First-principles data

compound & space group & system & theory & remark & result & experimental value \\
\hline
CaIrInGa2Al & Pmma & (001) surface, 14.2 Å film & DFT (r2SCAN) & - & N(E) within ~0.2 eV of EF 0.393 states/eV per atom & - \\
tetragonal Ti5WRu4(110) slab & No. 123 & d_slab = 8.6 Å & hybrid DFT (HSE06) & - & work function φ 4.66 eV & - \\
Ca5Pb3 & P63/mcm & (10-11) surface, 13.0 Å film & DFT (r2SCAN) & - & avg. NN distance rNN 3.178 Å; slab thickness d between the centres of the outermost atoms 12.43 Å; separation of the closest pair of atoms 3.083 Å & - \\
trigonal CsNa2Bi(10-11) slab & No. 164 & d_slab = 8.9 Å & r²SCAN+SOC & - & valence band maximum below the vacuum level 2.53 eV & - \\
tetragonal Ni5Cu4(001) slab & No. 139 & d_slab = 3.5 Å & MEAM (force field) & - & surface energy σ 1.62 J/m2 & - \\
orthorhombic CsKZnSn & No. 40 & - & DFT (PBEsol) & - & lowest zone-center optical phonon frequency (negative if imaginary) 36.72 cm^-1 & - \\
monoclinic Zr6C5O(010) slab & No. 12 & d_slab = 14.8 Å & DFT (PBEsol) & - & surface energy σ 3.96 J/m2 & - \\
rhombohedral WPd4 & No. 166 & - & DFT (PBEsol) & - & theoretical band gap 0.00 eV & - \\
TiTa3V8 & P3m1 & neutral Ta vacancy (next to 4 Ta and 12 V), 36-atom cell & DFT (PBEsol) & - & N(E) within ~0.4 eV of EF 1.245 states/eV per atom & - \\
TaNb14Mo & P4/mmm & - & HSE12 & - & N(E) within ~0.4 eV of EF 1.039 states/eV per atom & - \\
tetragonal NpPd2Ge2 & No. 139 & - & HISS & - & theoretical band gap 0.00 eV & - \\
monoclinic Sc3Zr2Co2(001) slab & No. 12 & d_slab = 14.9 Å & hybrid DFT (HSE06) & - & work function φ 2.71 eV & - \\
CaYPt4Sn2 & P-6m2 & - & rev-vdW-DF2 & - & N(E) within ~0.2 eV of EF 0.516 states/eV per atom & - \\
rhombohedral CaAgF3 & No. 161 & - & hybrid DFT (HSE06) & - & theoretical smallest direct gap 4.431 eV & - \\
laurionite-type HPbOI & - & - & hybrid DFT (HSE06) & - & a 7.928 Å; b-axis length 4.239 Å; lattice parameter c 10.65 Å & a = 7.824, b = 4.211, c = 10.472 Å (diffraction, on the paper's own axes) \\
hexagonal V2W3N5 & No. 187 & substitutional titanium on the vanadium site (Ti_{V}), site fraction 1/8 & PET-MAD-S 1.6 (machine-learned potential) & - & ΔE_sub -1.27 eV & - \\
NaS & I4/mmm & - & MACE-MPA-0 (machine-learned potential) & - & cell volume per atom 28.5 A^3/atom & NaS (R-3m): volume 26.23 Å³/atom (diffraction) \\
monoclinic Pt4CuGa(100) slab & No. 12 & d_slab = 11.0 Å & DFT (r2SCAN) & - & avg. NN distance rNN 2.594 Å; slab thickness d between the centres of the outermost atoms 8.896 Å; separation of the closest pair of atoms 2.564 Å & - \\
triclinic Sn2S3Se & No. 2 & two-dimensional crystal, 2 ML & rVV10 & - & CBM effective mass 0.36 mₑ & - \\
θ-Al2O3(100) slab & No. 12 & d_slab = 22.9 Å & rigid-ion Morse (force field) & - & surface energy σ 1.73 J/m2 & Al2O3 (phase not stated): mean surface energy 0.905 J/m² (face) \\
MgAl2Se4 & P-42m & P substituting for Se, 1 in 16 & HSE12 & - & theoretical maximum gap around the Fermi energy 2.116 eV; theoretical energy of the lowest unoccupied state relative to the highest occupied state 2.116 eV; cell spin magnetic moment 1 Bohr magnetons; maximum site-projected spin moment 0.473 Bohr magnetons & - \\
CaBi2S4 & - & neutral Bi vacancy in a sheet, 28-atom cell, from the pure elements & DFT (r2SCAN) & doubtful: a reported test of magnetic order or of stability may not show what is said of it & energy of formation 2.79 eV & - \\
orthorhombic Cd3Hg3Zn2Se8 & No. 35 & neutral selenium-site vacancy (V_{Se}) (next to 3 Hg and 1 Zn), 32 atoms/cell & DFT (r2SCAN) & - & theoretical maximum gap around the Fermi energy 0.858 eV; theoretical energy of the lowest unoccupied state relative to the highest occupied state 0.858 eV & - \\
monoclinic ZrNb4CrC6 & No. 10 & - & DFT (r2SCAN) & not the ground state & a 5.483 Å; b-axis length 3.177 Å; lattice parameter c 7.772 Å & - \\